Simulation summary

DFT-r2SCAN gives LaAlN2 (I-42d, tetragonal) a bulk elastic modulus of 140 GPa.
r2SCAN+rVV10 gives Rb5Li8Mg6H8F17 (Amm2) a magnetic moment of 0.0 μB/atom.
r2SCAN+U gives Mg15NiO16 (P4/mmm, tetragonal) a bulk elastic modulus of 169 GPa.
DFT-r2SCAN gives Y3Pd8Sb4 (Fm-3m, cubic) a G-modulus of 32 GPa and a Young modulus of 89 GPa.
DFT-r2SCAN gives BO (boron monoxide) (Pnnm, orthorhombic) a calculated E_g (direct) of 4.39 eV.
DFT-r2SCAN predicts that LiCuBe4 (F-43m) has a mass density of 3.23 g cm⁻³, a cohesive energy per atom of 3.51 eV atom⁻¹ and a D(E_F) of 0.162 per eV per atom.
DFT-HSE06 predicts that Cu4Al4Si7P12Se4 (P-4, tetragonal) has a calculated band-gap energy of 1.8 eV.
Eliashberg theory (on r2SCAN's linear response, with PBEsol's spin-orbit correction) predicts that Ta3SiC (Cmcm, orthorhombic) has a ξ_0 (clean limit, r2SCAN + any SOC correction) of 163 nm, an electron–phonon coupling constant times mean square phonon energy (r2SCAN, including any spin–orbit correction) of 605 meV² and a logarithmic average phonon frequency ω_log in r2SCAN, including any spin-orbit correction of 20.2 meV.
r2SCAN+rVV10 gives LiIn3AlAs3Se2 (Imm2, orthorhombic) an average volume per atom of 26 A^3/atom.
DFT-r2SCAN predicts that RbBa2GeO4F (I4/mcm, tetragonal) has a magnetic moment of 0.0 μB/atom.
DFT-PBEsol gives AcCrO3 (Pm-3m, cubic) a largest atomic magnetic moment of 2.13 μ_B, a saturation magnetisation μ_0M_s of 0.00 T and an energetic preference for ferromagnetism over the lowest-lying alternative ordering of -251 meV per magnetic atom.
DFT-r2SCAN predicts that Ac2O2S (P-3m1, trigonal) has a heat of formation of -3.4 eV atom⁻¹.
DFT-r2SCAN gives Ba2Mg4Bi3Sb (P3m1, trigonal) a bulk elastic modulus of 36 GPa.
Experiment gives Sc2O3 (Ia-3) a shear modulus of 90.5 GPa (on a polycrystal) and a Young's modulus of 225 GPa (ceramic). DFT-r2SCAN gives cubic scandium sesquioxide (Ia-3, cubic) a G-modulus of 87 GPa and a Young modulus of 225 GPa.
Boltzmann equation in the hybrid HSE06 gives Zn4SeS3 (P-43m, cubic) (temperature: 300) a direction-averaged lattice thermal conductivity κ_lat at 300 K from the HSE06 phonon BTE of 20.14 W/m·K, a smallest eigenvalue of the HSE06 κ_l tensor at 300 K of 20.0 W/m·K, a κ_L,max/κ_L,min at 300 K (HSE06, BTE) of 1.00, a HSE06 mean relative line width of the phonon modes at 300 K from the Peierls-Boltzmann equation of 1.61 % and a HSE06 BTE fraction of phonon thermal conductivity arising from intermode tunneling at 300 K of 1.08 %.
DFT-r2SCAN predicts that CdZn3Mn4S8 (P-4, tetragonal) has a largest atomic magnetic moment of 4.14 μ_B, a saturation magnetisation μ_0M_s of 0.00 T and an energetic preference for ferromagnetism over the lowest-lying alternative ordering of -109 meV per magnetic atom.
DFT-r2SCAN predicts that BaZn3S4 (I-42m, tetragonal) has a hydrostatic charge constant (d_h) of 0.0 pC/N, a largest shear piezoelectric strain constant of 12.9 pC/N, a maximum thickness-shear mode (TSM) coupling k² of 3.4 % and a sensor FOM (clamped thin film) of 2.8 GV/m.
In experiments on CaIn2O4 (Pnma), the band gap is 3.2 eV (powder, approximate, RuO2-loaded photocatalyst). r2SCANh gives CaIn2O4 (calcium indium oxide) (Fd-3m, cubic) a calculated E_g (direct) of 3.45 eV, a mass density of 5.59 g cm⁻³ and an energy above the convex hull of competing phases of 16 meV atom⁻¹.
r2SCAN+rVV10 gives Ti5SnTe2 (I4/mcm, tetragonal) (remark: the magnetic order is undecided) a largest atomic magnetic moment of 0.17 μ_B, a saturation magnetisation μ_0M_s of 0.00 T, an absolute spin polarisation at the Fermi level of 0.00 % and an energetic preference for ferromagnetism over the lowest-lying alternative ordering of 0.0 meV per magnetic atom.
r2SCAN+rVV10 predicts that GaSi2Se (P-3m1, trigonal) has a G-modulus of 29 GPa and a Young modulus of 73 GPa.
DFT-r2SCAN predicts that K3Cu2MgF9 (Cmcm, orthorhombic) has a G-modulus of 27 GPa and a Young modulus of 71 GPa.
r2SCAN+U predicts that Cu4Ti3O8 (R-3m, rhombohedral) has a heat of formation of -2.1 eV atom⁻¹.
DFT-r2SCAN gives palmierite-type Ba3Nb2O8 a mass density of 5.32 g cm⁻³, an energy above the convex hull of competing phases of 24 meV atom⁻¹ and a cohesive energy per atom of 6.37 eV atom⁻¹.
DFT-r2SCAN gives BAsO3 (Pna21, orthorhombic) a heat of formation of -1.9 eV atom⁻¹.
HSE06+D3 gives NiPtS2Br2 (P-3m1, trigonal) (temperature: 300) a fraction of the scattering of heat-carrying phonons arising from four-phonon (4ph) processes in an HSE06 Boltzmann transport calculation at 300 K of 8.7 % and a HSE06 BTE mean free path Λ_50 at 50% thermal conductivity accumulation at 300 K of 105.6 nm.
DFT-r2SCAN gives SrAl3Si (I4mm, tetragonal) a magnetic moment of 0.0 μB/atom.
DFT-r2SCAN predicts that ScW3C (P4/mmm, tetragonal) has a mass density of 13.63 g cm⁻³, an energy above the convex hull of competing phases of 75 meV atom⁻¹, a cohesive energy per atom of 7.32 eV atom⁻¹ and a D(E_F) of 0.30 per eV per atom.
DFT-PBEsol gives PbTa2O6 (lead metatantalate) (Pnma, orthorhombic) an average volume per atom of 13 A^3/atom.
DFT-PBEsol gives CaIn5Pb2 (P4/mmm, tetragonal) a heat of formation of -0.2 eV atom⁻¹.
phonons at Γ and the response to a field (r2SCAN) gives LuCuZnAs2 (P3m1, trigonal) (temperature: 900, bands: hse06, carriers: holes, doping: 19) a DC dielectric constant specified in the AMSET settings of 26.8 and an effective polar-mode energy E_po of 24 meV.
When Lu3Al5O12 (Ia-3d) is measured, the shear modulus is 115 GPa (single crystal, from single-crystal elastic constants) and the Young's modulus is 287 GPa (single crystal, from single-crystal elastic constants). DFT-r2SCAN predicts that Lu3Al5O12 (lutetium aluminium garnet) (Ia-3d, cubic) has a G-modulus of 116 GPa and a Young modulus of 291 GPa.
DFT-r2SCAN predicts that Be2TeO5 (C2/c, monoclinic) has a G-modulus of 89 GPa and a Young modulus of 215 GPa.